DFT results

Q: What does PET-OMAD-S (machine-learned potential) give for LaAsP (P21/c)?
A: The V/N is 23 Å^3/atom.

Q: What does PBEsol give for AlBa2 (C2/m)?
A: The V/N is 45 Å^3/atom.

Q: What does r²SCAN give for PbSbO2I (Cmcm)?
A: The V/N is 22 Å^3/atom.

Task: estimate the r²SCAN+D3(BJ)-ATM+SOC result for ThNa2F6 (P-31m).
Answer: V/N 15 Å^3/atom

Q: What does PBEsol give for Ba7Sb4O (C2/m)?
A: The V/N is 41 Å^3/atom.

Task: estimate the r²SCAN result for rhombohedral CeBaO3.
Answer: V/N 17 Å^3/atom
In experiments on it, the volume is 17.32 Å³/atom (diffraction).

Q: What does BEEF-vdW give for CoSn2 (I4/mcm)?
A: The V/N is 19 Å^3/atom.
As measured, it has a volume of 18.42 Å³/atom (diffraction).

Task: estimate the PET-OMAD-S (machine-learned potential) result for Al2In3P4As (Cm).
Answer: V/N 24 Å^3/atom

Q: What does r²SCAN give for GaMg (Cmcm)?
A: The V/N is 20 Å^3/atom.
Experiment gives GaMg (I41/a) a volume of 19.16 Å³/atom (diffraction).

Q: What does HSE06 give for La2TiN2TeS (I4mm)?
A: The V/N is 20 Å^3/atom.

Task: estimate the r²SCAN+rVV10 result for LaNiSb (P63/mmc).
Answer: V/N 24 Å^3/atom

Q: What does r²SCAN give for Pb2InFe3 (Cmmm)?
A: The V/N is 20 Å^3/atom.

Q: What does TM give for Pt3Mo (P63/mmc)?
A: The V/N is 15 Å^3/atom.

Q: What does r²SCAN+rVV10 give for TaCrAlC (P-6m2)?
A: The V/N is 13 Å^3/atom.

Task: estimate the PET-OMat-S (machine-learned potential) result for HfZr2Ni3Ga3 (Amm2).
Answer: V/N 16 Å^3/atom

Q: What does rev-vdW-DF2 give for Au4Ta (I4/mmm)?
A: The V/N is 17 Å^3/atom.

Task: estimate the r²SCAN result for Mg2Ge2PSbAs2 (C2).
Answer: V/N 25 Å^3/atom

Task: estimate the HSE06 result for Ti2V2N (P4/mmm).
Answer: V/N 13 Å^3/atom

Q: What does PBEsol give for NiRu2Sc3 (P4/mmm)?
A: The V/N is 16 Å^3/atom.

Task: estimate the HSE06 result for InCs2Cl5 (I4mm).
Answer: V/N 38 Å^3/atom

Task: estimate the r²SCAN result for Mo2Si3C5 (Imm2).
Answer: V/N 11 Å^3/atom

Q: What does r²SCAN+SOC give for IrTiSc (P-62m)?
A: The V/N is 18 Å^3/atom.

Q: What does HSE06 give for RhCs4O4 (C2/m)?
A: The V/N is 25 Å^3/atom.

Q: What does PBEsol give for TaKO3 (C2/c)?
A: The V/N is 16 Å^3/atom.
In the lab, TaKO3 (Pm-3m) shows a volume of 12.69 Å³/atom (298 K, diffraction).

Task: estimate the SevenNet-l3i5 (machine-learned potential) result for InNiSr (Pnma).
Answer: V/N 24 Å^3/atom

Q: What does PBEsol give for Pt3V (P63/mmc)?
A: The V/N is 14 Å^3/atom.
Experiment gives Pt3V (Pm-3m) a volume of 14.59 Å³/atom (diffraction).

Q: What does vdW-DF-C09 give for Ga2PSb (Pmn21)?
A: The V/N is 25 Å^3/atom.

Task: estimate the HSE06 result for Ca4GeTe2S3 (C2).
Answer: V/N 27 Å^3/atom

Q: What does HSE06+D3 give for InSeF (C2/m)?
A: The V/N is 22 Å^3/atom.

Q: What does MACE-MPA-0 (machine-learned potential) give for CaLi2Ge (Fm-3m)?
A: The V/N is 18 Å^3/atom.

Task: estimate the r²SCAN+D3(BJ) result for TiHf2SSe5 (P1).
Answer: V/N 24 Å^3/atom

Q: What does rev-vdW-DF2 give for SnS2 (C2/m)?
A: The V/N is 23 Å^3/atom.